Computed values

Formula  Symmetry  Case  Theory  Remark  Result  experiment
tetragonal ordered Mg0.75Zn0.25Te  P-4m2, No. 115  -  LDA  -  density 4.332 g/cm³; mean distance to the nearest neighbour 2.709 Å; lattice constant a 4.424 Å; lattice constant c 12.71 Å; mean distance from the Zn site to its 4 nearest neighbours 2.636 Å  -
monoclinic Cu3Cd3S5Se  Cm, No. 8  -  PBEsol  -  density 5.051 g/cm³; mean distance to the nearest neighbour 2.323 Å; lattice constant a 19.55 Å; lattice constant b 3.853 Å; lattice constant c 6.751 Å; β of the conventional cell 97.27 °  -
trigonal Zn2CaN2  P-3m1, No. 164  -  PBEsol  -  density 5.444 g/cm³; mean distance to the nearest neighbour 2.158 Å; lattice constant a 3.429 Å; lattice constant c 5.955 Å; mean distance from the N site to its 4 nearest neighbours 2.117 Å  a = 3.464, c = 6.01 Å (powder X-ray diffraction)
rutile-type WO2  -  -  PBEsol  -  density 10.87 g/cm³; mean distance to the nearest neighbour 1.967 Å; lattice constant a 4.966 Å; lattice constant c 2.674 Å; mean distance from the W site to its 6 nearest neighbours 2.017 Å  WO2 (monoclinic, P21/c): density 10.8 g/cm³ (298 K)
Zr5C2P3  R-3m  -  PBEsol  -  density 6.031 g/cm³; mean distance to the nearest neighbour 2.463 Å; lattice constant a 3.500 Å; lattice constant c 44.61 Å; mean distance from the P site to its 6 nearest neighbours 2.602 Å  -
CuSe  P4/nmm  -  r2SCAN+D3(BJ)  -  density 6.363 g/cm³; mean distance to the nearest neighbour 2.408 Å; lattice constant a 3.734 Å; lattice constant c 5.335 Å; shortest distance from Cu to another atom 2.408 Å  CuSe (P63/mmc): density 5.99 g/cm³ (298 K)
cubic Laves phase Co2Nb  -  under biaxial strain of -2% in the (001) plane  PBE  -  density 9.426 g/cm³; mean distance to the nearest neighbour 2.465 Å; shortest distance from Nb to its first shell of neighbours 2.740 Å; longest distance from Nb to its first shell of neighbours 2.890 Å; strain normal to the (001) plane 1.999 %  -
AlGaNAs  Cm  -  r²SCAN  -  density 4.708 g/cm³; mean distance to the nearest neighbour 2.070 Å; lattice constant a 12.11 Å; lattice constant b 3.547 Å; lattice constant c 6.187 Å; β of the conventional cell 99.89 °  -
hexagonal NiRu2Pt  P-6m2, No. 187  -  PBE  -  density 13.86 g/cm³; mean distance to the nearest neighbour 2.595 Å; lattice constant a 2.719 Å; lattice constant c 8.529 Å; mean distance from the Pt site to its 12 nearest neighbours 2.732 Å  -
rhombohedral CrCuO2  R-3m, No. 166  -  r²SCAN  not the ground state  density 5.576 g/cm³; mean distance to the nearest neighbour 1.880 Å; lattice constant a 2.986 Å; lattice constant c 17.06 Å; mean distance from the Cu site to its 2 nearest neighbours 1.842 Å  a = 2.977, c = 17.111 Å (delafossite)
rhombohedral ScInO3  R3c, No. 161  -  PBE  -  density 5.488 g/cm³; mean distance to the nearest neighbour 2.091 Å; lattice constant a 5.459 Å; lattice constant c 14.62 Å; mean distance from the Sc site to its 6 nearest neighbours 2.148 Å  -
hexagonal Al6WTa  P-6m2, No. 187  -  PBEsol  -  density 7.099 g/cm³; mean distance to the nearest neighbour 2.771 Å; lattice constant a 5.557 Å; lattice constant c 4.608 Å; mean distance from the Al site to its 12 nearest neighbours 2.793 Å  -
WMo2N3  P63/mmc  -  PBEsol  -  density 11.73 g/cm³; mean distance to the nearest neighbour 2.160 Å; lattice constant a 2.830 Å; lattice constant c 17.06 Å  -
cubic NiFe2  Fd-3m, No. 227  -  PBEsol  -  density 8.492 g/cm³; mean distance to the nearest neighbour 2.406 Å; lattice constant a 6.436 Å; shortest distance from Ni to another atom 2.668 Å  -
trigonal InZnNiP  P3m1, No. 156  -  PBE  -  density 6.378 g/cm³; mean distance to the nearest neighbour 2.384 Å; lattice constant a 3.776 Å; lattice constant c 5.690 Å; mean distance from the P site to its 9 nearest neighbours 2.703 Å  -
hexagonal Hg2BeSiC2  P-6m2, No. 187  -  rev-vdW-DF2  -  density 8.003 g/cm³; mean distance to the nearest neighbour 2.170 Å; lattice constant a 3.097 Å; lattice constant c 11.55 Å; mean distance from the Hg site to its 6 nearest neighbours 2.935 Å  -
tetragonal MoCdSr2S6  I4/m, No. 87  -  PBEsol  -  density 4.355 g/cm³; mean distance to the nearest neighbour 2.521 Å; lattice constant a 6.443 Å; lattice constant c 10.58 Å; mean distance from the Mo site to its 6 nearest neighbours 2.391 Å  -
rock-salt CrN  Fm-3m  -  PBEsol  not the ground state  density 6.555 g/cm³; mean distance to the nearest neighbour 2.030 Å; lattice constant a 4.059 Å; mean distance from the Cr site to its 6 nearest neighbours 2.030 Å  density 6.12 g/cm³ (fcc), a = 4.14 Å (X-ray diffraction)
trigonal HfTaN2  P3m1, No. 156  -  r²SCAN  -  density 11.62 g/cm³; mean distance to the nearest neighbour 2.034 Å; lattice constant a 3.283 Å; lattice constant c 17.79 Å; mean distance from the Hf site to its 4 nearest neighbours 2.082 Å  -
cubic TaZnO3  Pm-3m, No. 221  -  PBE  -  density 7.680 g/cm³; mean distance to the nearest neighbour 2.162 Å; lattice constant a 3.992 Å; mean distance from the Zn site to its 12 nearest neighbours 2.823 Å  -
rutile HfO2  -  -  r²SCAN  -  density 9.399 g/cm³; mean distance to the nearest neighbour 2.078 Å; lattice constant a 4.816 Å; lattice constant c 3.206 Å; mean distance from the Hf site to its 6 nearest neighbours 2.080 Å  HfO2 (phase not stated): density 10.2 g/cm³
C15 Zn2Hf  Fd-3m, No. 227  -  r²SCAN  -  density 10.63 g/cm³; mean distance to the nearest neighbour 2.723 Å; lattice constant a 7.283 Å; mean distance from the Hf site to its 16 nearest neighbours 3.053 Å  a = 7.32 Å (experimental value quoted from Drašner and Blažina)
trigonal Al6P5As  P3m1, No. 156  -  PBE  -  density 2.546 g/cm³; mean distance to the nearest neighbour 2.394 Å; lattice constant a 3.911 Å; lattice constant c 19.28 Å; mean distance from the Al site to its 4 nearest neighbours 2.400 Å  -
rhombohedral ordered SnS0.4Se0.6  R-3m, No. 166  -  PBE  -  density 5.577 g/cm³; mean distance to the nearest neighbour 2.971 Å; lattice constant a 4.225 Å; lattice constant c 51.70 Å; mean distance from the Sn site to its 6 nearest neighbours 2.987 Å  -
MnTe  P63/mmc  +2% uniaxial strain along [11-20]  PBEsol  not the ground state  density 7.211 g/cm³  unstrained MnTe (α, NiAs type, P63/mmc): density 6.062 g/cm³ (298 K, X-ray unit cell volume)
Ga2S3  P-3m1  -  PBE+D3(BJ)  -  density 4.136 g/cm³; mean distance to the nearest neighbour 2.402 Å; lattice constant a 3.529 Å; lattice constant c 8.771 Å; mean distance from the Ga site to its 6 nearest neighbours 2.494 Å  Ga2S3 (α, monoclinic, Cc): density 3.74 g/cm³
cubic GaPdLi2  F-43m, No. 216  -  PBEsol  -  density 5.812 g/cm³; mean distance to the nearest neighbour 2.603 Å; lattice constant a 6.011 Å; mean distance from the Ga site to its 8 nearest neighbours 2.603 Å  -
cubic Cs3Sb  -  under biaxial strain of +2.4% in the (110) plane  PBE  -  density 4.090 g/cm³; mean distance to the nearest neighbour 4.036 Å; shortest distance from Sb to its first shell of neighbours 4.028 Å; longest distance from Sb to its first shell of neighbours 4.162 Å; strain normal to the (110) plane -1.355 %  unstrained Cs3Sb (cubic, Fm-3m): density 4.4 g/cm³
KBiSn2O6  Amm2  -  PBE  -  density 6.789 g/cm³; mean distance to the nearest neighbour 2.155 Å; lattice constant a 8.255 Å; lattice constant b 5.812 Å; lattice constant c 5.929 Å; mean distance from the Bi site to its 5 nearest neighbours 2.389 Å  -
tetragonal Ga5CuS8  P-42m, No. 111  -  PBEsol  -  density 3.889 g/cm³; lattice constant a 5.193 Å; lattice constant c 10.59 Å  -
cubic Co9S8  Fm-3m, No. 225  under biaxial strain of -2% in the (001) plane  r²SCAN  -  density 5.839 g/cm³; mean distance to the nearest neighbour 2.109 Å; shortest distance from S to its first shell of neighbours 2.062 Å; longest distance from S to its first shell of neighbours 2.385 Å; strain normal to the (001) plane 1.625 %  unstrained Co9S8 (Fm-3m): density 5.321 g/cm³ (pycnometry)
SrCaSn2O6  I-42m  -  PBEsol  -  density 5.933 g/cm³; mean distance to the nearest neighbour 2.145 Å; lattice constant a 5.609 Å; lattice constant c 8.204 Å; mean distance from the Ca site to its 8 nearest neighbours 2.619 Å  -